As measured, SiO2 (P6222) has a volume of 13.23 Å³/atom (diffraction). At the PET-OMat-S (machine-learned potential) level, silica (SiO2) (#180) shows an average volume per atom of 14.0 Å³ per atom.
At the PBE+D3 level, AlB5N6 (P-62m) (-3% uniaxial strain along [1-100]) (remark: doubtful) shows an electron effective mass of 0.70 m₀.